Crystal	Symmetry	System	Functional	Remark	Result	observed
FeNiB₂	I4̄m2	+3.6% isotropic strain within the (100) plane	DFT-PBE	-	net spin moment 0.32 Bohr magnetons per atom	-
Th3B2C3	P2/m	-2% uniaxial strain along [001]	DFT-PBEsol	-	calculated E_g 0.00 eV	-
Hf₃P₂S₃	P6̄2m	-	SevenNet-l3i5 (machine-learned potential)	-	volume 19.3 Å3/atom	-
YBiSbO₄Br	I4/mmm	biaxially strained by +1.5% in the (001) plane, cell otherwise fixed	HSE06@PBE	-	calculated E_g 1.73 eV	-
ordered Ba₀.₅Sr₀.₅NbO₃	P4/mmm	-	MACE-MPA-0 (machine-learned potential)	-	min. optical phonon freq. at Γ (imag. as negative) 46.92 1/cm	-
ordered In₀.₇₅Ga₀.₂₅Se	P3m1	-2% isotropic strain within the (0001) plane	PBE+D3(BJ)	-	out-of-plane strain ε_⊥ for the (0001) orientation 1.174 %	-
PtHgIn	P3m1	-3.6% isotropic strain within the (0001) plane	DFT (LDA)	-	calculated E_g 0.00 eV	-
SnGeO4	Pmn21	+3.38% shear strain between [001] and [100]	HSE06@PBE	-	calculated minimum direct band gap 2.361 eV	-
MoS₂	-	atomically thin sheet, biaxially strained in plane by -0.8%	DFT-PBEsol	-	ionization potential (IP) 5.93 eV	-
PbCdS₂	P4/mmm	-	LDA (VWN)	-	near-Fermi-level density of states (DOS, window half-width ≈ 0.2 eV) 0.151 states/eV per atom; ⟨v_F⟩ 6.039 10⁵ m/s	-
monoclinic HfO₂	-	-	HSE06@PBE	-	calculated minimum direct band gap 6.000 eV	smallest direct gap = 5.61 eV (monoclinic, powder, 300 K, diffuse reflectance)
ordered Ga₀.₇₅Al₀.₂₅As	I4̄2m	+0.5% isotropic strain within the (100) plane	DFT-PBEsol	-	elastic strain energy 0.369 meV/atom; ⟨σ_∥⟩ (tension positive) 0.546 GPa	-
HfZrFe2Si2	P-62m	-	DFT-PBE	-	volume 14.8 Å3/atom	-
AlB₃N₃As	P3m1	-	DFT (LDA)	-	volume 8.6 Å3/atom	-
BeSc₂P₂S	P6̄m2	at p = 6 GPa	SCAN	-	orientationally averaged effective hole mass (harmonic average) 0.386 mₑ	-
Pt₃TeO₆	R3	-	DFT-PBE	doubtful: it includes the strain energy of another functional's geometry	formation energy -0.16 eV per atom	-
ordered In₀.₅Al₀.₅Sb	P3m1	-	HSE06@PBE	-	calculated minimum direct band gap 0.998 eV	-
WTi₃Si₂Ge₂	Pm	-3.6% isotropic strain within the (001) plane	DFT-r2SCAN	-	longest center-to-vertex distance in the Ti coordination polyhedron 2.946 Å; out-of-plane strain ε_⊥ for the (001) orientation 2.647 %	-
LaOCl	P4/nmm	-	SCAN	-	calculated minimum direct band gap 4.645 eV	-
ZrPtAs₂Br₂	Pm	-	PET-OMat-S (machine-learned potential)	doubtful: it includes the strain energy of another functional's geometry	formation energy -0.68 eV per atom	-
Na₂LiCoF₆	P2₁/c	-	PBE+U	-	a-axis length 5.402 Å; b-axis lattice constant 5.528 Å; lattice parameter c 9.380 Å; conventional-cell β 124.6 deg	-
SnSi₁₁	R3	+1.5% isotropic strain within the (0001) plane	LAK	-	calculated E_g 0.89 eV	-
ordered In₀.₂₅Ga₀.₇₅S	P3m1	-	LAK	-	calculated minimum direct band gap 2.113 eV	-
MnFe₄Pd₂Ni₃	P4mm	-	DFT-PBE	-	a-axis length 2.647 Å; lattice parameter c 17.94 Å; density 8.817 g/cm3; average nearest-neighbor distance 2.559 Å	-